Simulation summary

Within HSE, trigonal RbCrVO₃F₃ (P3, No. 143) (remark: without scattering by spins) is found to have a κL along a at room temperature (HSE06, BTE) of 3.46 W/m·K, a HSE06-BTE κl ∥ b at room temperature of 3.46 W/m·K, a κL,c (300 K, BTE, HSE06) of 1.05 W/m·K, an isotropic average of κl at room temperature in the absence of isotopic disorder (HSE06 Boltzmann transport calculation) of 2.66 W/m·K and a largest principal value of the lattice thermal conductivity tensor at room temperature (HSE06, phonon BTE) of 3.46 W/m·K.
Within r²SCAN, IrSn4 (P3121) is found to have an average volume per atom of 23 A^3/atom. Measurements on IrSn4 (I41/acd) find a volume of 22.66 Å³/atom (diffraction).